First-principles data

compound  space group  system  functional  Mn²⁺ emission energy [eV]
Ca4B6O13  I-43m  -  a hybrid's calculation of manganese's light (HSE06 ΔSCF on r2SCAN+U's structure, scaled to measurement)  2.4
Ba2SrWO6  C2/m  -  a hybrid's calculation of manganese's light (HSE06 ΔSCF on r2SCAN+U's structure, scaled to measurement)  2.057
perovskite KMgF3  Pm-3m  -  a hybrid's calculation of manganese's light (HSE06 ΔSCF on r2SCAN+U's structure, scaled to measurement)  2.073
CaZrGeO5  P-1  -  a hybrid's calculation of manganese's light (HSE06 ΔSCF on r2SCAN+U's structure, scaled to measurement)  2.011
K3Mg2F7  I4/mmm  -  a hybrid's calculation of manganese's light (HSE06 ΔSCF on r2SCAN+U's structure, scaled to measurement)  2.076
orthorhombic CsCaI3  -  ion: Mn2+  a hybrid's calculation of manganese's light (HSE06 ΔSCF on r2SCAN+U's structure, scaled to measurement)  2.177
BaSr2MgSi2O8  P-3m1  -  a hybrid's calculation of manganese's light (HSE06 ΔSCF on r2SCAN+U's structure, scaled to measurement)  1.933
CaAl4O7  C2/c  -  a hybrid's calculation of manganese's light (HSE06 ΔSCF on r2SCAN+U's structure, scaled to measurement)  2.263